Simulation summary

With HSE06, we obtain for Na₂SeO₄ (sodium selenate) (No. 70) a calculated band gap of 5.65 eV.
With r²SCAN, we obtain for ThCr2Si2-type BaCo2As2 (I4/mmm) a calculated band gap of 0.00 eV. When it is measured, the band gap is 0 eV (a metal, no gap).
Calculations on CsCoCl₃ (cesium cobalt trichloride) (No. 194) with r²SCAN+U yield a calculated band gap of 3.07 eV.
Calculations on high-pressure hexagonal lithium carbonate with PBE0 yield a calculated band gap of 6.65 eV. Measurements on Li2CO3 (C2/c) find an optical gap of 7.5 eV (roughly, between 7.1 and 7.6 eV by the onset's assumed shape, at 295 K, by reflection electron energy loss spectroscopy).
With HSE06, we obtain for CaAl₂Ge₂ (No. 164) a calculated band gap of 0.00 eV.
With HSE06, we obtain for Ba2Si (Pnma) a calculated band gap of 0.28 eV.
Calculations on NaSr₂LaTe₄ (No. 65) with HSE06 yield a calculated band gap of 1.45 eV.
Calculations on AlSI (No. 13) with HSE06 yield a calculated band gap of 4.32 eV.
With r²SCAN+rVV10, we obtain for RbMn₂CuAs₂ (No. 139) a calculated band gap of 0.97 eV.
With r²SCAN, we obtain for HfZrN₃ (No. 55) a calculated band gap of 1.75 eV.
Calculations on BeB₂S₄ (No. 111) with HSEsol yield a calculated band gap of 2.56 eV.
With HSE06, we obtain for UO₂Cl₂ (uranyl chloride) (No. 62) a calculated band gap of 3.43 eV.